Computed values

hexagonal Ni2GaSi (space group P6_3/mmc) was studied in DFT (PBEsol), where its lowest optical phonon at the zone centre (negative if imaginary) equals -35.78 cm⁻¹.
When unstrained CaF2 (Fm-3m) is measured, the band gap is 12.5 eV. fluorite CaF2 (-2.25% strain along [111], no Poisson relaxation) was studied in HSE06 hybrid DFT, where its calculated band gap equals 9.5 eV.
Within DFT (PBEsol), orthorhombic YPb (space group Cmcm) is found to have a calculated band gap of 0.0 eV.
monoclinic MgGaTlSe2Te2 (space group C2) ([001]–[010] shear strain: +4.5%) was studied in DFT (PBEsol), where its energy relative to the unstrained cell equals 3.400 meV/atom and its shear stress equals 0.816 GPa.
As measured, PdIn (Pm-3m) has a = 3.243 Å. CsCl-type PdIn was studied in r2SCAN meta-GGA, where its density equals 10.54 g/cm³, its mean distance to the nearest neighbour equals 2.829 Å, its lattice constant a equals 3.267 Å and its shortest distance from Pd to another atom equals 2.829 Å.
Within PET-OMAD-S (machine-learned potential), MgPtSn (space group F-43m) is found to have a lowest optical phonon at the zone centre (negative if imaginary) of 142.2 cm⁻¹.
tetragonal KSe8 (space group I-4m2) was studied in HSE06 hybrid DFT, where its energy of formation equals -0.1 eV per atom.
rhombohedral CsIF6 (space group R-3m) was studied in EV93, where its mean electronic relative permittivity equals 2.271, its long-wavelength refractive index (mean over directions) equals 1.507 and its birefringence (extraordinary less ordinary index) equals 0.023.